BeZnS2 (#115), uniaxial strain ε = -0.5% along [100] by PW91 -> hole mass (harmonic mean over directions) 0.446 m_e
2H-ZnS, -3% uniaxial deformation along [0001], cell otherwise fixed by vdW-DF -> hole mass (harmonic mean over directions) 0.429 m_e, energy relative to the unstrained cell 6.545 meV/atom, uniaxial stress, positive in tension -3.453 GPa; vs expt.: unstrained ZnS (P63mc): hole mass 0.49 m_e (in the basal plane, top)
Sr2ZnN2 (I4/mmm), +0.75% biaxial strain in the (001) plane by vdW-DF-C09 (remark: doubtful) -> hole mass (harmonic mean over directions) 0.749 m_e
SrFI (P4/nmm) by PBEsol (remark: doubtful) -> hole mass (harmonic mean over directions) 0.837 m_e
YBi2O4F (#123) by PBEsol (remark: doubtful) -> hole mass (harmonic mean over directions) 0.876 m_e
cubic K3Sb (Fm-3m) by PBEsol+D3(BJ) (remark: doubtful) -> hole mass (harmonic mean over directions) 0.380 m_e
Li4HCl3 (#221) by PBE+D3(BJ) -> hole mass (harmonic mean over directions) 1.532 m_e
zinc-blende ZnO, P = 6 GPa by r2SCAN -> hole mass (harmonic mean over directions) 0.517 m_e; vs expt.: ZnO (wurtzite, P63mc) at ambient pressure: hole mass 0.59 m_e
Li2CN2 (#139), (001) in-plane biaxial strain of -3% by LDA -> hole mass (harmonic mean over directions) 1.012 m_e, energy relative to the unstrained cell 5.451 meV/atom, mean in-plane stress, positive in tension -2.478 GPa
InP, (111) in-plane biaxial strain of +1% by PW91 (remark: doubtful: the gap is so narrow that the bands may be inverted) -> hole mass (harmonic mean over directions) 0.077 m_e; vs expt.: unstrained InP (F-43m): hole mass 0.6 m_e (300 K)
HgAl2S4 (I-4) by r2SCAN (remark: doubtful) -> hole mass (harmonic mean over directions) 2.292 m_e
MgZnO2 (#115) by r2SCAN -> hole mass (harmonic mean over directions) 0.921 m_e